Calculated properties

At the PBE0@PBE level, Mo1 S4 W1 in C2/m shows a calculated smallest direct gap of 2.776 eV. Experiment gives Mo1 S4 W1 (alloy, P63/mmc) a smallest direct gap of 1.92 eV (80 K, reflectance). According to HSE06@PBE, a (110)-oriented surface of orthorhombic tridymite (SiO2) in C2221 (4.4-Å-thick slab) has a calculated smallest direct gap of 7.282 eV. Measurements on bulk SiO2 (P42/mnm) find an optical gap of 8.75 eV (single crystal, 290 K, optical absorption threshold). At the HSE06+D3(BJ) level, a free-standing 2D crystal of β-PbO in Pbcm (thickness 1 layer) shows a calculated smallest direct gap of 3.786 eV. In experiments on bulk PbO (P4/nmm), the smallest direct gap is 2.84 eV (300 K, optical absorption). According to LDA, the (11-20) surface of GeSnSTe in R3m (8.3 Å film) has a calculated smallest direct gap of 1.002 eV. According to HSE06, Se1 Te4 Zn5 in R3m has a calculated smallest direct gap of 1.663 eV. At the PBEsol level, a wurtzite GaN(11-20) slab in P63mc (11.1-Å-thick slab) shows a calculated smallest direct gap of 1.804 eV. Experiment gives bulk GaN (P63mc) a band gap of 3.39 eV (bulk). According to HSE06, As2 Ga1 In1 in P3m1 has a calculated smallest direct gap of 0.415 eV. Experiment gives Ga0.5In0.5As (alloy, F-43m) a band gap of 0.72 eV (polycrystal, 300 K, direct, n = 5e16 to 2.5e18 cm-3, photoconductivity). According to HSEsol, the (100) surface of InGa4As5 in Imm2 (8.3 Å film) has a calculated smallest direct gap of 1.671 eV. In the lab, Ga0.8In0.2As (alloy, F-43m) shows a band gap of 1.13 eV (film, 300 K, direct, epitaxial single crystal on (100) GaAs, n = 1e17 to 1e18 cm-3, electroreflectance). According to PBE, Mg1 O2 in R-3m has a calculated smallest direct gap of 2.467 eV. Measurements on Mg1 O2 (Pa-3) find an optical gap of 4.41 eV (nanostructure, UV-Vis absorption). According to PBE, an In1 N4 Sc2 Y1(100) slab in I-4m2 (11.6-Å-thick slab) has a calculated smallest direct gap of 1.016 eV. According to r2SCAN, a free-standing 2D crystal of Sc2 Se2 Te1 in R-3m (number of layers: 2) has a calculated smallest direct gap of 1.726 eV. According to HSE06@PBE, Mg1 O2 Zn1 in Pmn21 has a calculated smallest direct gap of 3.653 eV. As measured, Mg1 O2 Zn1 (alloy, P63mc) has a band gap of 4.5 eV (film). According to PBE, a C(110) slab in Fd-3m (5.0 Å layer with hydrogen surface passivation) (remark: doubtful) has a calculated smallest direct gap of 3.729 eV. As measured, bulk C (diamond, Fd-3m) has a smallest direct gap of 7.02 eV (single crystal, 295 K, reflectance). According to LAK, a F1 Lu1 O1(0001) slab in R-3m (6.2-Å-thick slab) has a calculated smallest direct gap of 5.119 eV. According to PBEsol+D3(BJ), an Al1 As3 Ga2(010) slab in Imm2 (12.2-Å-thick slab) has a calculated smallest direct gap of 1.190 eV. According to HSE06@PBE, the (010) surface of Ga3Al2As5 in Cm (4.0 Å film) has a calculated smallest direct gap of 2.509 eV. Experimentally, Al0.40Ga0.60As (alloy, F-43m) has a band gap of 1.92 eV (film, 296 K, band-edge photoluminescence peak energy, composition by AES). At the HSE06 level, a sheet of Ti2N2ClBr in Pmm2 (3 layers) shows a calculated smallest direct gap of 0.827 eV. At the RPBE level, an As1 B2 Sb1(11-20) slab in R3m (7.1-Å-thick slab) shows a calculated smallest direct gap of 0.865 eV. According to optB88-vdW, an Au1 Cu3 O1 S1(11-20) slab in R3m (6.6-Å-thick slab) has a calculated smallest direct gap of 1.026 eV. According to HSE06, a free-standing 2D crystal of Se1 Te1 W1 in P63mc (number of layers: 3) has a calculated smallest direct gap of 0.763 eV. At the r2SCAN+rVV10 level, a sheet of SnSSe in P21/m (1 layer) shows a calculated smallest direct gap of 1.445 eV. According to HSE06@PBE, beta-Ga2O3 in C2/m has a calculated smallest direct gap of 3.700 eV. When Ga2O3 (C2/m) is measured, the smallest direct gap is 4.9 eV (β, ARPES). At the PBE+D3(BJ) level, a rhombohedral Al4C3(11-20) slab (6.7-Å-thick slab) shows a calculated smallest direct gap of 1.666 eV. At the PBEsol level, a wurtzite GaSb(10-10) slab in P63mc (3.7-Å-thick slab) shows a calculated smallest direct gap of 1.555 eV. Experiment gives GaSb (P63mc) a band gap of 0.84 eV (nanostructure, monochromated valence EELS onset). According to HSE06@PBE, a wurtzite ZnO(10-10) slab (14.2-Å-thick slab) has a calculated smallest direct gap of 2.445 eV. In the lab, bulk ZnO (P63mc) shows a band gap of 3.3 eV (298 K). At the r2SCAN level, β-SbO2 in C2/c shows a calculated smallest direct gap of 2.800 eV. Experimentally, SbO2 (Pna21) has a band gap of 3.26 eV (powder, UV-vis absorption at room temperature). According to HSE06@PBE, Hf4 S5 Se3 in Cm has a calculated smallest direct gap of 1.652 eV. At the PBE+D3 level, the (11-20) surface of LaAgO2 in R-3m (5.8 Å film) shows a calculated smallest direct gap of 2.271 eV. At the LDA level, a N1 Sr2(11-20) slab in R-3m (7.6-Å-thick slab) (remark: doubtful: the gap is so narrow that the bands may be crossed or inverted) shows a calculated smallest direct gap of 0.111 eV. According to PW91, As2 Ca1 Zn2 in P-3m1 has a calculated smallest direct gap of 0.523 eV. According to PBE+D3(BJ), a free-standing 2D crystal of Bi2 Se4 Zn1 in R-3m (thickness 1 layer) has a calculated smallest direct gap of 1.180 eV. According to LDA, the (11-20) surface of CdZnSSe in P3m1 (6.1 Å film) has a calculated smallest direct gap of 1.895 eV. Measurements on Cd0.5Zn0.5S0.5Se0.5 (wurtzite, P63mc) find a band gap of 2.45 eV (film, 300 K, optical transmission).